DFT results

Task: estimate the PBE result for Mo4V (Fmmm) (uniaxial [100] strain of -3%).
Answer: density of states within about 0.2 eV of the Fermi level 0.584 states/eV per atom, energy relative to the unstrained cell 17.59 meV/atom and uniaxial stress, positive in tension -12.00 GPa

Q: What does SevenNet-l3i5 (machine-learned potential) give for Al5O12ScW (P1)?
A: The volume is 9.8 Å³ per atom.

Q: What does PBE give for ReW (Cmmm)?
A: The density of states within about 0.2 eV of the Fermi level is 0.843 states/eV per atom and the mean Fermi velocity is 6.823 10⁵ m/s.

Q: What does PET-OMAD-S (machine-learned potential) give for CdF2 (P4_2/mnm) (remark: without LO-TO splitting)?
A: The highest zone-center phonon frequency is 449 cm⁻¹.
As measured, CdF2 (Fm-3m) has a highest zone-centre phonon of 315 cm⁻¹ (300 K, Raman scattering).

Task: estimate the PBEsol result for BaS (P6_3/mmc) (uniaxial [1-100] strain of +1.6%).
Answer: mean transverse strain -0.452 %

Q: What does r2SCAN give for NiRu3 (P-6m2)?
A: The formation energy is 0.08 eV per atom.

Q: What does PBEsol give for Sr2FeNiO6 (Fm-3m)?
A: The density of states within about 0.2 eV of the Fermi level is 0.409 states/eV per atom, the spin polarisation near the Fermi level is -52.63 % and the largest spin moment on one atom is 2.492 μB.

Task: estimate the GFN1-xTB (tight binding) result for C4Si3Sn (P-43m).
Answer: mean electron effective mass 0.52 electron masses

Task: estimate the PBE result for spinel CdIn2Se4 (+2.4% strain along the [111] axis, no transverse cell relaxation).
Answer: mean distance to the nearest neighbour 2.746 Å, shortest distance from In to its first shell of neighbours 2.801 Å and longest distance from In to its first shell of neighbours 2.810 Å

Task: estimate the SCAN result for Hf2ZrTi2N5 (I4/mmm).
Answer: calculated band gap 0.00 eV

Q: What does PBE give for Mg6S3Se2Te (P3m1)?
A: The mean electron effective mass is 0.23 electron masses.

Q: What does PBEsol give for B1 CeTe?
A: The density of states within about 0.2 eV of the Fermi level is 3.831 states/eV per atom, the mean Fermi velocity is 1.000 10⁵ m/s, the spin polarisation near the Fermi level is 73.97 % and the largest spin moment on one atom is 0.777 μB.
Measurements on it find an ordered moment of 0.3 μB (for Ce).

Q: What does rigid-ion Morse (force field) give for cuprite Cu2O (under biaxial strain of +3% in the (001) plane)?
A: The energy relative to the unstrained cell is -1.937 meV/atom and the mean in-plane stress, positive in tension is -0.827 GPa.

Task: estimate the GW (G0W0 from PBE) result for AlInP2 (P-4m2) (uniaxial [001] strain of +0.8%).
Answer: calculated smallest direct gap 2.478 eV
When Al0.5In0.5P (alloy, F-43m) is measured, the smallest direct gap is 2.61 eV (film, 6e+17 carriers per cm³, p-type cladding layer in laser structure, photoreflectance).

Q: What does r2SCAN give for FeMnPd6 (Fm-3m) (under biaxial strain of -1.5% in the (001) plane)?
A: The calculated band gap is 0.00 eV.

Q: What does r2SCAN give for K6O7V2 (P2_1/c)?
A: The largest spin moment on one atom is 0.860 μB.